Computed values

| formula | space group | system | experimental value | functional | remark | result |
|---|---|---|---|---|---|---|
| hexagonal AgHfIn | P63/mmc, No. 194 | - | - | r2SCAN-L | doubtful: it includes the strain energy of another functional's geometry | heat of formation -0.04 eV per atom |
| scheelite-type CaMoO4 | I41/a | -2% biaxial strain in the (001) plane | unstrained CaMoO4 (I41/a): volume 12.99 Å³/atom (298 K, diffraction) | optB86b-vdW+U | - | atomic volume 12.7 Å3/atom |
| orthorhombic ordered CdSe0.5Te0.5 | Pmc21, No. 26 | - | - | HSE06 hybrid DFT | - | theoretical energy gap 1.53 eV |
| monoclinic Al2CaO4 | P21/m, No. 11 | +1.6% biaxial strain in the (001) plane | - | DFT (PBEsol) | - | theoretical energy gap 5.10 eV |
| Hf3S4Te2 | C2/m | +1% biaxial strain in the (100) plane | - | rVV10 | - | atomic volume 27.1 Å3/atom |
| Ca2VO3 | Immm | +0.8% uniaxial strain along [010] | - | HISS | - | highest spin moment of any atom 2.461 Bohr magnetons; E_strained − E_unstrained 0.626 meV per atom; uniaxial stress (tension positive) 2.018 GPa |
| monoclinic CsHS | P21/m, No. 11 | on the lattice of CsHSe | - | r2SCAN meta-GGA | - | mean distance to the closest neighbouring atom 2.020 angstrom; mean first-shell distance at the S site 1.345 angstrom |
| rhombohedral Pb3S2Se2Zn | R3m, No. 160 | - | - | r2SCAN meta-GGA | - | theoretical minimum direct band gap 1.093 eV |
| fluorite-type PtAl2 | Fm-3m | -2.4% uniaxial strain along [001] | unstrained PtAl2 (Fm-3m): volume 17.20 Å³/atom (diffraction) | r2SCAN meta-GGA | - | atomic volume 17.1 Å3/atom |
| hexagonal Al5B3Zr4 | P-6m2, No. 187 | - | - | DFT-LDA | - | theoretical energy gap 0.00 eV |
| RuIr | P4/nmm | - | - | revTPSS | - | atomic volume 13.8 Å3/atom |
| MgZrTa | Cmme | - | - | PET-OMAD-S (machine-learned potential) | - | heat of formation 0.04 eV per atom |